Computed values

compound & space group & system & experiment & method & remark & result \\
\hline
W4Ni5Pt3 & P2 & neutral point defect V_{Ni} & - & r²SCAN & - & net moment change per monovacancy (ΔM_vac) 0.00 μB \\
In7GaGe7O24(CO4) & P1 & - & - & r²SCAN & - & net magnetization 0.00 μ_B/atom \\
KPt3In5Ga & P-3m1 & - & - & HSE & - & calculated VBM–CBM gap 0.00 eV \\
CsSc2Se4 & R-3m & - & - & r2SCAN+rVV10 & with most of the surface rearranged & mean surface energy of the equilibrium morphology 0.30 J/m2; proportion of the equilibrium particle surface occupied by the dominant facet type 36 %; Wulff shape flatness 1; elongation of the crystal's equilibrium form 1.13; sphericity Ψ of the equilibrium particle shape 0.95; ΔE_f (5 nm particle) -1.629 eV atom⁻¹ \\
Zr2TiN4 & Fd-3m & - & - & r²SCAN & - & bulk modulus B_0 222 GPa \\
InHf2GeTe2 & P6_3/mmc & - & - & r²SCAN & - & shear modulus 32 GPa; Young's modulus E 79 GPa \\
LiMg3NiO5 & Cm & - & - & r2SCAN+U & - & calculated smallest valence-to-conduction band separation at the same k-point 0.83 eV \\
ThCo3Si2 & P6/mmm & point defect C_{i} & - & r²SCAN & - & C binding energy (one added atom) -1.72 eV; partial atomic volume of a single added C atom 8.4 Å3; change in total cell magnetisation on addition of one carbon atom 0.76 μB \\
YbGa7Al7SiAs16 & C2 & (221)-oriented surface & - & r²SCAN & - & surface energy 0.71 J/m2 \\
Zr6IrGa2 & P-62m & - & - & r²SCAN & - & calculated VBM–CBM gap 0.00 eV \\
RbCaAs & P4/nmm & (001)-oriented surface & - & r2SCAN+rVV10 & - & surface energy 0.26 J/m2 \\
BiVO4 & P2_1/m & - & BiVO4 (Pbcn): volume = 13.44 Å³/atom (diffraction) & r²SCAN & - & V/N 15.1 Å³ per atom \\
La2Sc2SnSiO & C2/m & - & - & r²SCAN & - & calculated density 5.46 g/cm3; formation energy with respect to competing phases 3 meV/atom; cohesive energy per atom 5.38 eV atom⁻¹; total density of states (TDOS) at E_F 0.40 per eV per atom \\
Sc10C5Sb4HF & P3m1 & - & - & r²SCAN & - & ΔE_f -1.07 eV atom⁻¹ \\
C15 HfW2 & Fd-3m & (331) surface & - & GGA-PBEsol & - & surface energy 3.45 J/m2 \\
CaMg3Ni2H8 & P2_1 & - & - & r²SCAN & - & ΔE_f -0.37 eV atom⁻¹ \\